zinc-blende AlP (F-43m); PBE+D3; static dielectric constant 10.2; vs measured: static permittivity = 9.8 (zincblende, 298 K)
rock-salt lanthanum monotelluride; optB86b-vdW; formation energy -1.61 eV per atom; vs measured: formation enthalpy = -1.447 eV/atom (298 K, Knudsen effusion mass spectrometry)
rock-salt rubidium iodide; DFT-PBE; lattice constant a 7.488 Å; vs measured: a = 7.347 Å (NaCl type, powder, 300 K, X-ray diffraction)
ScCu2 (I4/mmm); PBE+D3; lattice constant a 3.246 Å; lattice constant c 8.240 Å
YRh2 (Fd-3m); r2SCAN+D3; formation energy -0.78 eV per atom; vs measured: formation enthalpy = -196.2 kJ/mol (powder, direct synthesis calorimetry at 1473 K)
antifluorite dipotassium selenide (Fm-3m, #225); revTPSS; lattice constant a 7.730 Å; vs measured: a = 7.676 Å (antifluorite)
tetragonal strontium dicarbide (I4/mmm, #139); optB86b-vdW; formation energy -0.07 eV per atom; vs measured: formation enthalpy = -0.292 eV/atom (tetragonal, 298 K)
Na2CdGe2S6 (Cc, #9), using the r²SCAN-relaxed structure; HSE06 with spin-orbit coupling; computed band gap 3.42 eV
Mg4Nb2O9 (P-3c1); DFT-HSE06; computed least direct gap 5.38 eV
Pd2Ga (Pnma, #62), using the r²SCAN-relaxed structure; RPA; formation energy -0.69 eV per atom; vs measured: formation enthalpy = -193.2 kJ/mol (powder, direct synthesis calorimetry)
LiI (Fm-3m); vdW-DF3-opt2; bulk modulus 23 GPa; vs measured: bulk modulus = 17 GPa (298 K)
BaV2O5(SeO3) (Pnma, #62); DFT-PBEsol; volume 13.9 Å³ per atom; vs measured: volume = 14.02 Å³/atom (296 K, diffraction)
cubic SrF2 (Fm-3m); vdW-DF3-opt2; volume 16.1 Å³ per atom; vs measured: volume = 16.26 Å³/atom (diffraction)
YCo3B2 (P6/mmm); r2SCAN0; lattice constant a 5.192 Å; lattice constant c 2.953 Å; vs measured: a = 5.033, c = 3.038 Å (diffraction)
spinel tin(IV) nitride; PBE+D3; elastic constant C33 254 GPa; elastic constant C44 128 GPa; elastic constant C66 128 GPa
CsBiGeS4 (P2_1/c, #14); r2SCAN+rVV10; formation energy -0.79 eV per atom
lithium trivanadate (P2_1/m, #11); optB88-vdW; formation energy -2.54 eV per atom
Co2Al5 (P6_3/mmc, #194); BEEF-vdW; longitudinal speed of sound 7.45 km/s; transverse speed of sound 4.42 km/s; Debye temperature 606 K; vs measured: Debye temperature = 601 K (single crystal, calorimetric, relaxation calorimetry)
NaCl-type lutetium mononitride; DFT-PBEsol; volume 13.1 Å³ per atom; vs measured: volume = 13.53 Å³/atom (diffraction)
rock-salt lanthanum monophosphide (Fm-3m, #225); DFT-r2SCAN; cohesive energy 5.48 eV per atom; vs measured: cohesive energy = 1050 kJ/mol (heats of formation)
CdSb (Pbca); PBE0; volume 29.3 Å³ per atom; vs measured: volume = 28.46 Å³/atom (diffraction)
pyrochlore lanthanum hafnium oxide (Fd-3m, #227); vdW-DF3-opt2; volume 14.2 Å³ per atom
CsCl-type thallous iodide; r2SCAN-L; computed band gap 2.06 eV; vs measured: TlI (Cmcm): band gap = 2.8 eV
Laves phase CsBi2 (Fd-3m, #227); r2SCAN0; lattice constant a 9.743 Å; vs measured: a = 9.76 Å (C15 Cu2Mg type)